monoclinic NaNiSO4F [C2/c] | WC (remark: not the ground state) | largest on-site spin moment 1.654 μ_B
CaCl2-type PtO2, neutral Pt vacancy (V_Pt), O-rich case, periodic cell with 24 atoms | r²SCAN | defect formation enthalpy ΔHf 2.6 eV
hexagonal Ta2Fe3Ga [P6_3/mmc], Al atom occupying a Ga lattice site (Al_Ga), substitution level 1/6 | GGA-PBEsol | ΔE_sub -0.1 eV
VRuGa [I4mm], Mo substituting for V, 1 in 9 | r²SCAN | electronic DOS in a window of about ±0.4 eV centered on the Fermi energy 0.575 states/eV per atom
Mn5Si3 [P63/mcm], Cu substituting for Mn (15-fold site), 1 in 20 | GGA-PBEsol (remark: doubtful) | ΔE_sub 0.6 eV
tetragonal SrTiIr [P4/nmm], Mo atom occupying a Ti lattice site (Mo_Ti), substitution level 1/8 | LDA | electronic DOS in a window of about ±0.4 eV centered on the Fermi energy 0.917 states/eV per atom
Cr3Ni5 [Cmmm], Au substituting for Ni (site 1 of 3), 1 in 20 | GGA-PBEsol (remark: doubtful) | electronic DOS in a window of about ±0.4 eV centered on the Fermi energy 1.224 states/eV per atom | spin polarization P close to the Fermi level 34.16 % | total magnetization of the cell 8.646 μ_B | largest on-site spin moment 1.708 μ_B
rhombohedral Sc2PAs [R-3m] | SCAN+rVV10 (remark: doubtful: it includes the strain energy of another functional's geometry) | E_f -1.6 eV/atom
triclinic In4P3Sb [P1], neutral In vacancy (V_In) (site 1 of 4), 32-atom cell, chemical potentials of the pure elements | LDA (remark: doubtful: it includes the strain energy of another functional's geometry) | defect formation enthalpy ΔHf 2.6 eV
orthorhombic NbTe3 [Cmcm], two-dimensional structure, 2L | mBEEF | workfunction 5.1 eV
Ti3WCo2 [P4/mmm], neutral Co vacancy, 24-atom cell, from the pure elements | MS1 (remark: doubtful: it includes the strain energy of another functional's geometry) | defect formation enthalpy ΔHf 1.9 eV
monoclinic Ti5Ru8Al3 [P2/m] | r2SCAN+SOC | electronic DOS in a window of about ±0.4 eV centered on the Fermi energy 0.417 states/eV per atom
monoclinic Sc4BiS2 [P2_1/m], Pb atom occupying a Bi lattice site (Pb_Bi), substitution level 1/4 | r2SCAN+SOC (remark: doubtful: it includes the strain energy of another functional's geometry) | ΔE_sub 0.3 eV
Ga6AlPAs6 [R3m], neutral Al interstitial, 42-atom cell, from the pure elements | SevenNet-0 (machine-learned potential) | defect formation enthalpy ΔHf 1.8 eV
tetragonal Mg9In2Al [P4/mmm] | HSE06 | electronic DOS in a window of about ±0.4 eV centered on the Fermi energy 0.351 states/eV per atom
orthorhombic CaPtGe [Imm2], (100) surface plane, t_film = 8.6 Å | r2SCAN+rVV10 (remark: doubtful: it includes the strain energy of another functional's geometry) | surface energy γ 1.3 J/m2
orthorhombic Pd3Cu5 [Cmmm] | EAM (force field) | average volume per atom 13 Å³ per atom
1T-SiTe2 [P-3m1], Al atom occupying a Si lattice site (Al_Si), dopant: Al, 11.1% | r2SCAN+D3(BJ) | lattice parameter a 3.774 angstrom | unit-cell edge length c 6.765 angstrom | average bond length at the dopant site (6 nearest neighbors) 2.759 angstrom | per-atom volume change ΔV/V0 0.000 %
orthorhombic Au12CuIn3 [Amm2], neutral In vacancy (V_In) (site 2 of 2), 32-atom cell, chemical potentials of the pure elements | PET-OMAD-S (machine-learned potential) | defect formation enthalpy ΔHf 1.2 eV
KPtF6, (11-20) slab, ≈7 Å thick, F → N substitution at the outermost F sites | AM05 | electronic DOS in a window of about ±0.2 eV centered on the Fermi energy 0.559 states/eV per atom
monoclinic Mg4Ce2PtCu [Pm] | PBEsol+SOC | net magnetic moment μ 0.2 μ_B/atom
orthorhombic Mg2CdSe2Te [Cmc2_1] | PBEsol+D3 | electron effective mass m* 0.15 m0
tetragonal YCoC [P4_2/mmc], O atom occupying a C lattice site (O_C), substitution level 1/8 | GGA-PBEsol (remark: doubtful) | total magnetization of the cell 0.000 μ_B
MgZrZn2, (110) slab, film thickness ~12 Å | GGA-PBEsol | lattice parameter a 4.591 angstrom | b-axis length 6.493 angstrom | nearest-neighbor distance averaged over all atoms 2.763 angstrom | separation of the outermost nuclei along the surface normal 9.601 angstrom
monoclinic Hg4SiSe6 [Cc], neutral Si vacancy (V_Si), 44-atom cell, chemical potentials of the pure elements | GGA-PBEsol | defect formation enthalpy ΔHf 2.7 eV
GdSI, Bi substituting for S in a sheet, 1 in 12 | HSE06 | calculated maximum bandgap in the neighbourhood of the Fermi energy 1.182 eV | calculated HOMO-LUMO energy gap ΔEHL 1.135 eV | largest on-site spin moment 7.043 μ_B
Pt4In [Imma], (001) surface, 20.8 Å film | GGA-PBEsol | workfunction 4.8 eV
monoclinic Ti2ZnAl3 [P2/m] | r²SCAN | average volume per atom 15 Å³ per atom
Mg2CdZn2Te5 [I-4m2], (100) surface, 4.4 Å film | AM05 | electron affinity (EA) 2.9 eV
orthorhombic K2AuCoO4 [Amm2], (010) surface plane, t_film = 6.6 Å | r2SCAN+rVV10 | net magnetic moment μ 0.2 μ_B/atom
MgSnN2 [I-42d], (110) surface, 5.1 Å film | HSE06 | calculated band-gap energy 1.5 eV [experiment: bulk MgSnN2 (alloy, Fm-3m): band gap = 2.3 eV]
monoclinic Ti2Sn2S5Se3 [Cm], neutral S vacancy (V_S) (site 3 of 4), 24 atoms/cell | r²SCAN | average outward displacement of the defect's nearest neighbors 0.232 angstrom | maximum change in position of a host atom 0.386 angstrom